{"formula": "SnMnTl₂Te₄", "sg": "I-42m, tetragonal", "xc": "r2SCAN+rVV10", "V/N [Å³ per atom]": 32.2, "measured": "volume = 31.72 Å³/atom (175 K, diffraction)"}